First-principles data

Crystal, Space group, System, Functional, Remark, Result, expt.
rhombohedral AlGaO₃, R32, -, PBEsol, -, length of lattice vector a 4.894 Å; c-axis length 13.23 Å; density ρ 5.254 g/cc; nearest-neighbor distance averaged over all atoms 1.897 Å, -
Pb2TiNbO6, P4/mmm, -, PBE, -, length of lattice vector a 5.688 Å; c-axis length 4.043 Å; density ρ 8.265 g/cc; nearest-neighbor distance averaged over all atoms 2.178 Å; minimum first-shell distance around Pb 2.844 Å; d_max from Pb to its first coordination shell 2.852 Å, -
orthorhombic InSc₂YN₄, Pmm2, -1% biaxial strain in the (001) plane, r2SCAN, -, computed band-gap energy 1.10 eV, -
PbSi9, C2, -, MACE-MPA-0 (machine-learned potential), -, enthalpy of formation 0.38 eV per atom, -
triclinic Hf₄SO₇, P1, -2% uniaxial strain along [010], LDA, doubtful, direction-averaged hole mass mh (harmonic mean) 1.843 m_e, -
tetragonal TaBiSr₂O₆, I4/m, -, PBE, -, volume 15.2 Å^3/atom, -
anatase-type zirconium(IV) oxide, -, +1% biaxial strain in the (001) plane, SevenNet-0 (machine-learned potential), -, volume 15.0 Å^3/atom, unstrained ZrO2 (P21/c): volume 11.72 Å³/atom (diffraction)
orthorhombic Zn₅Cd₃, Pmm2, -, PET-MAD-S 1.6 (machine-learned potential), doubtful: it relaxed to a cell whose proportions differ from the given one's by over 8%; without LO-TO splitting, maximum zone-center phonon frequency (no LO-TO splitting) 199 cm^-1, -
rhombohedral NbTaLi₂O₆, R3, -1.6% biaxial strain in the (0001) plane, PET-MAD-S 1.6 (machine-learned potential), -, volume 10.3 Å^3/atom, -
farringtonite (Mg₃P₂O₈), -, -, PBEsol, -, computed lowest direct bandgap 5.094 eV, -
rhombohedral InHg₂AgY₄, R-3m, +3.38% shear strain between [0001] and [11-20], r2SCAN, -, nearest-neighbor distance averaged over all atoms 3.145 Å; minimum first-shell distance around Ag 3.144 Å; d_max from Ag to its first coordination shell 3.215 Å, -
orthorhombic SiTiN₂F₂, Cmmm, -, LDA, -, density of states N(E) averaged over approximately EF ± 0.2 eV 0.411 states/eV per atom, -
Mo4SSe7, Pm, +1.5% biaxial strain in the (001) plane, PBE+D3(BJ), -, volume 19.9 Å^3/atom, -
MoWS₄, -, "2D sheet, +2% uniaxial strain in its plane, at right angles to a shortest lattice vector", HSE06@PBE, -, EA 3.89 eV, -
B2 RuZr, -, -, PBE, -, volume 17.5 Å^3/atom, volume 17.16 Å³/atom (diffraction)
hexagonal NiPtCo₆, P-6m2, -, LDA, doubtful: it includes the strain energy of another functional's geometry, enthalpy of formation 0.00 eV per atom, -
orthorhombic BiNbO₄ (bismuth orthoniobate), Cmmm, -, SevenNet-l3i5 (machine-learned potential), -, bulk modulus 141 GPa, -
monoclinic Al₂RhRu, P2/m, P4/mmm order, r2SCAN, -, density ρ 8.116 g/cc; nearest-neighbor distance averaged over all atoms 2.578 Å, -
orthorhombic GeSb₂SeTe₃, Imm2, at 3 GPa, PBE, -, volume 29.3 Å^3/atom, -
CsAgO, Cmcm, -, MACE-MPA-0+D3(BJ) (machine-learned potential), -, volume 29.5 Å^3/atom, CsAgO (I4/m): volume 27.01 Å³/atom (diffraction)
monoclinic Cd₄Mg₃SeTe₆, Cm, +2% biaxial strain in the (001) plane, PBEsol, -, d_max from Cd to its first coordination shell 2.824 Å; strain perpendicular to the (001) plane -2.439 %, -
β-gallium monoselenide, P6₃/mmc, -, CHGNet 0.3.0+D3(BJ) (machine-learned potential), -, volume 23.8 Å^3/atom, volume 24.13 Å³/atom (diffraction)
tetragonal Ni₂MnCo₂Fe₅, P4/mmm, at 6 GPa, PBE, -, density of states N(E) averaged over approximately EF ± 0.2 eV 1.193 states/eV per atom; near-EF spin polarization -45.02 %; max. atomic spin moment ms 2.718 Bohr magnetons, -
orthorhombic HfZrO₄ (hafnium zirconate), Pmmn, -, MACE-MPA-0 (machine-learned potential), -, enthalpy of formation -3.59 eV per atom, -
orthorhombic Mn₂Ca₃O₇, Cmc2₁, +1.5% uniaxial strain along [001], LDA, -, magnetization M 0.50 Bohr magnetons per atom, -
trigonal Zn₂PI, P3m1, -, PBE+D3(BJ), -, softest optical mode frequency at q = 0 (negative if unstable) 43.35 cm^-1, -
monoclinic In₆P₄SbAs, Cm, -, MACE-MPA-0+D3(BJ) (machine-learned potential), -, enthalpy of formation -0.15 eV per atom, -
orthorhombic Cu₂MnSnSe₄ (copper manganese tin selenide), Amm2, -, PBE, -, density ρ 5.265 g/cc; nearest-neighbor distance averaged over all atoms 2.467 Å, "Cu2MnSnSe4 (tetragonal, I-42m): density 5.42 g/cm³ (X-ray density)"
monoclinic MnCdO₂, C2/m, -, PET-OMat-S (machine-learned potential), doubtful, bulk modulus 131 GPa, -
rhombohedral Sr₂NF (strontium nitride fluoride), R-3m, -, rSCAN, doubtful, direction-averaged hole mass mh (harmonic mean) 3.027 m_e, -
monoclinic HfMgK₂O₄, C2/m, -2% uniaxial strain along [001], PBE, -, strain energy 2.660 meV atom⁻¹; applied uniaxial stress (σ > 0 for tension) -3.065 GPa, -
LaLuO3, P3m1, at 4 GPa, PBE+D3(BJ), -, volume 13.9 Å^3/atom, -